Calculated properties

| Crystal | Space group | Case | Method | Remark | Result | expt. |
|---|---|---|---|---|---|---|
| rutile (titanium dioxide) | - | (001) surface plane, film thickness 5.9 Å | PBEsol | - | EA 4.08 eV | TiO2 (rutile, P42/mnm): electron affinity 4 eV (single crystal, derived from Au barrier height, assuming effective mass 9 m0, Au Schottky barrier) |
| triclinic Hg3Zn3S4Se2 | P1, No. 1 | - | PET-OMAD-S (machine-learned potential) | - | ΔH_f -0.46 eV per atom | - |
| orthorhombic Al3Cu2Ru | Pmma, No. 51 | Pb substituting for Al (next to 6 Al, 4 Cu and 4 Ru), substitution level 1/12 | PBEsol | - | D(E) averaged from about 0.4 eV below to about 0.4 eV above E_F 0.349 states/eV per atom | - |
| orthorhombic CdMgF4 | Cmmm, No. 65 | - | PBEsol | - | lattice parameter along the a axis 6.963 Å; lattice constant b 6.969 Å; c 3.241 Å; ρ 4.492 g/cm^3; mean distance to the closest neighbouring atom 2.035 Å; Mg–neighbour distance averaged over the 6 closest atoms 2.021 Å | - |
| tetragonal SnIn(110) slab | P4/mmm, No. 123 | film thickness 7.0 Å | PBE | - | surface energy 0.38 J m-2 | - |
| alpha-quartz GeO2 | P3221 | - | MS2 | - | electron effective mass m* 0.40 mₑ | - |
| rhombohedral B2CSe | R3m, No. 160 | sheet, 2-layer slab | LDA | doubtful | ionization potential (IP) 4.39 eV | - |
| monoclinic SnSSe | C2/m, No. 12 | sheet, layer count 1 | PBE0@PBE | - | EA 4.63 eV | - |
| wurtzite gallium nitride | - | neutral N antisite on the Ga site, supercell of 36 atoms, under gallium-rich conditions | PBE+D3(BJ) | doubtful: it includes the strain energy of another functional's geometry | energy of formation 8.68 eV | - |
| CsCl-type CdGd | - | - | PBEsol | - | cell volume per atom 25.6 A^3/atom | - |
| CoCu2 | C2/m | (110) surface, 9.4 Å film | r2SCAN | - | work function φ 4.19 eV | - |
| orthorhombic NbTiZrN3(010) slab | Imm2, No. 44 | film thickness 6.6 Å | r2SCAN | - | surface energy 1.49 J m-2 | - |
| B3PN2 | - | sheet | PBE | - | average in-plane Young's modulus of the sheet 207.8 N/m | - |
| alpha-SnSe | Pnma | sheet, 2 layers | RPBE+SOC | - | ionization potential (IP) 4.24 eV | SnSe (orthorhombic (GeS-type, Pnma)): ionisation energy 4.92 eV ((100) face, XPS secondary cut-off) |
| tetragonal NaRbHI(110) slab | P4mm, No. 99 | film thickness 12.3 Å | AM05 | - | ionization potential (IP) 4.28 eV | - |
| rock-salt ZrC | Fm-3m | - | PBEsol | - | bulk modulus K 237 GPa | bulk modulus 220 GPa (single crystal, 298 K) |
| hexagonal Sn2CoFe | P6/mmm, No. 191 | - | PBE | - | cell volume per atom 17.7 A^3/atom | - |
| NaLiS3 | Cmc21 | - | PBEsol | - | ρ 2.140 g/cm^3; mean distance to the closest neighbouring atom 2.344 Å; lattice parameter along the a axis 6.681 Å; lattice constant b 7.819 Å; c 7.493 Å; Na–neighbour distance averaged over the 8 closest atoms 2.998 Å | - |
| monoclinic VTi3O8 | Cm, No. 8 | - | r2SCAN | - | Ti–neighbour distance averaged over the 5 closest atoms 1.931 Å | - |
| HfSSe | P3m1 | sheet, 1 layer | PBE+D3(BJ) | - | ionization potential (IP) 5.71 eV | - |
| monoclinic Cu2CdMgO4 | Pm, No. 6 | - | PBEsol | - | ρ 5.534 g/cm^3; mean distance to the closest neighbouring atom 1.974 Å; lattice parameter along the a axis 4.938 Å; lattice constant b 3.355 Å; c 5.937 Å; β (conventional cell) 90.47 ° | - |
| hexagonal TiSSe | P-6m2, No. 187 | Sb substituting for Se, substitution level 1/8 | LDA | doubtful | D(E) averaged from about 0.4 eV below to about 0.4 eV above E_F 0.558 states/eV per atom | - |
| tetragonal NbTaC2(110) slab | P4/mmm, No. 123 | film thickness 6.7 Å | PBEsol | - | mean distance to the closest neighbouring atom 2.148 Å; vertical distance between the film's topmost and bottommost nuclei 4.613 Å; closest atom–atom distance 2.071 Å | - |
| rhombohedral ZrHf3N4 | R-3m, No. 166 | - | PBEsol | - | ΔH_f -1.96 eV per atom | - |
| BiSbSeTe2 | - | Mg substituting for Bi in a sheet, 1 in 4 | PBE+D3 | doubtful | work function φ 5.18 eV | - |
| cubic NaKSe(110) slab | F-43m, No. 216 | film thickness 5.2 Å | HSE06@PBE | - | computed band gap E_g 2.77 eV | - |
| InBP2 | P3m1 | - | MACE-MPA-0 (machine-learned potential) | - | ΔH_f 0.16 eV per atom | - |
| monoclinic SnGeSi10 | Pm, No. 6 | - | PBEsol | - | G_Hill 55.24 GPa; polycrystalline Young's modulus (Hill) 136.3 GPa; highest zone-center phonon frequency of the computed cell 498.0 cm-1; alloy formation enthalpy from the P21/m parent compounds GeSi5 and SnSi5 4.067 meV atom⁻¹; ν_H 0.234; empirical Vickers hardness estimate 8.341 GPa | - |
| monoclinic Si5C4Ge | Cm, No. 8 | neutral Si monovacancy (next to 2 C), 30-atom host supercell, chemical potentials taken from the elemental phases | PBE+D3(BJ) | doubtful: it includes the strain energy of another functional's geometry | energy of formation 0.95 eV | - |
| orthorhombic perovskite barium metaplumbate | - | neutral Pb monovacancy, supercell size: 30 atoms | PBEsol | - | average outward movement of the atoms coordinating the defect site 0.100 Å; maximum host-atom displacement 0.262 Å | - |
| SnGe | P63mc | (10-10) surface, 3.7 Å film, hydrogen-capped | LDA | - | γ (relative to bulk and molecular H2) 0.300 J m-2 | - |
| trigonal MoWN2 | P-3m1, No. 164 | Hf substituting for W, substitution level 1/9 | PBEsol | doubtful | substitutional energy -2.28 eV | - |